Simulation summary

Within r²SCAN+rVV10, for the best-conducting or the mean polarisation, HfLiS2 in R-3m is found to have a photon energy at which the interband ε2 reaches 1 for the best-conducting or the mean polarization of 2.91 eV and a first plasmon energy Ep (best-conducting or mean polarisation) of 2.03 eV.

Within HSE, cubic KClO4 in F-43m is found to have a calculated band gap of 7.22 eV. Experiment gives KClO4 (Pnma) a band gap of 6.0 eV (approximate value).

Ti2HgSi2N5 in P3m1 was studied in r²SCAN+rVV10, where its total DOS at the Fermi energy equals 0.16 per eV per atom.

lanthanum oxide bromide in P4/nmm was studied in r²SCAN+D4, where its static k value equals 14.5. As measured, LaOBr (tetragonal layered, P4/nmm) has a static permittivity of 9 (nanostructure, along c, 300 K, Dirac point shift in dual-gated graphene field-effect devices).

CuYSe2 in P3m1 was studied in r²SCAN, where its ε_elec from r2SCAN equals 8.66.

YPd in Pm-3m was studied in r²SCAN, where its formation energy per atom equals -0.89 eV atom⁻¹. In experiments on YPd (phase not stated), the formation enthalpy is -190 kJ/mol (298 K, high temperature calorimetry).

Within r²SCAN, VCu2LiO4 in I-4 is found to have a formation energy per atom of -1.75 eV atom⁻¹.

CaAl2Te4 in C2/c was studied in r²SCAN+rVV10, where its volume equals 33.8 Å³/atom.

Within r²SCAN, CaAg4Sb2 in R-3m is found to have a mass per unit volume of 7.60 g/cm3, an E_compound − E_competing phases of 22 meV per atom, a crystal binding energy relative to isolated atoms of 2.99 eV atom⁻¹ and a total DOS at the Fermi energy of 0.14 per eV per atom.

Within HSE, CsCdIBr2 in P4/mmm is found to have a calculated Eg (direct) of 1.81 eV and a calculated energy gap including spin-orbit interaction of 1.11 eV.

Within r²SCAN+U, FeLi2RbF6 in R-3 is found to have a formation energy per atom of -2.92 eV atom⁻¹.

Within r²SCAN+rVV10, beryllium carbonate in P1 is found to have a mass per unit volume of 2.59 g/cm3 and a crystal binding energy relative to isolated atoms of 6.01 eV atom⁻¹.

Zn3Pt4PdMg2 in Pmm2 was studied in r²SCAN, where its mass per unit volume equals 12.91 g/cm3, its E_compound − E_competing phases equals -1 meV per atom, its crystal binding energy relative to isolated atoms equals 4.21 eV atom⁻¹ and its total DOS at the Fermi energy equals 0.18 per eV per atom.

Sr3O4 in C2/m was studied in r²SCAN, where its formation energy per atom equals -2.57 eV atom⁻¹.

TcLuB4 in Cmmm was studied in r²SCAN, where its highest Γ-point phonon frequency without LO–TO splitting equals 930 cm-1, its wavenumber of the softest optical phonon equals 121 cm-1 and its rms vibrational wavenumber equals 534 cm-1.

Within PBEsol, Reuss's bound at 300 K, Ti4Hf2CN in Immm is found to have a BR (300 K, PBEsol) of 142 GPa.

Within PBEsol, fully quasi-harmonic, niobium(II) oxide in Pm-3m is found to have a fully quasi-harmonic average linear thermal expansivity at room temperature using the PBEsol functional of 5.4 ×10⁻⁶ K⁻¹. Experimentally, NbO (Pm-3m) has a linear thermal expansion coefficient of 4.8 10⁻⁶/K (295 to 1123 K, quoted in a table).

rocksalt manganese monotelluride in Fm-3m was studied in r²SCAN+rVV10, where its bulk modulus equals 58 GPa. In the lab, MnTe (P63/mmc) shows a bulk modulus of 54 GPa.

ZrHf4S3 in P-6m2 was studied in r²SCAN, where its mass per unit volume equals 9.84 g/cm3, its crystal binding energy relative to isolated atoms equals 6.34 eV atom⁻¹ and its total DOS at the Fermi energy equals 0.391 per eV per atom.

AgPt5P in P4/mmm was studied in r²SCAN+rVV10, where its volume equals 15.4 Å³/atom.

lithium tetrahydridoborate in P212121 was studied in r²SCAN, of the electrons alone, at long wavelengths, where its optical index n equals 1.570 and its Δn equals 0.008.

Within r²SCAN+rVV10, CuYBaS3 in Cmcm is found to have a mass per unit volume of 4.69 g/cm3, an E_compound − E_competing phases of -62 meV per atom and a crystal binding energy relative to isolated atoms of 5.33 eV atom⁻¹.

ScAlP2O8 in I-4m2 was studied in r²SCAN, where its volume equals 9.7 Å³/atom.

Within HSE, cubic perovskite CsCaF3 in Pm-3m is found to have an ε_inf of 2.19, a wavenumber of the softest optical phonon of 86 cm-1 and a maximum phonon frequency ω_max of 435 cm-1.

Within HSE06+D3, Lu2SiBr2 in P-3m1 is found to have a calculated band gap of 0.24 eV.

Within r²SCAN, scandium trichloride in R-3 is found to have an ε_inf of 3.06, a wavenumber of the softest optical phonon of 80 cm-1, a highest zone-centre phonon wavenumber with the longitudinal-optical (LO) correction of 391 cm-1, a maximum principal refractive index n_max of 1.80 and a largest principal Born effective charge of Sc of 3.90 e.

Er2MgCdGa6 in Imm2 was studied in r²SCAN, where its mass per unit volume equals 7.73 g/cm3, its E_compound − E_competing phases equals 47 meV per atom and its total DOS at the Fermi energy equals 0.29 per eV per atom.

Within r²SCAN, LaCa2GeN in P4/mmm is found to have a net magnetic moment μ of 0.00 μB per atom.

Within r²SCAN+rVV10, ReKP2 in P63/mmc is found to have a formation energy per atom of -0.39 eV atom⁻¹.

Mo2B2TeSe5 in P3m1 was studied in HSE, where its calculated Eg (direct) equals 1.57 eV.

Within r²SCAN+rVV10, MgIn2Te4 in I-42m is found to have a mass per unit volume of 5.17 g/cm3, an E_compound − E_competing phases of -13 meV per atom and a crystal binding energy relative to isolated atoms of 3.05 eV atom⁻¹. As measured, it has a density of 5.39 g/cm³ (β-Cu2HgI4 type).

Within PBEsol with the coupling to phonons, WTaSe2S2 in P-6m2 is found to have a γ of 12.49 mJ/(mol K²).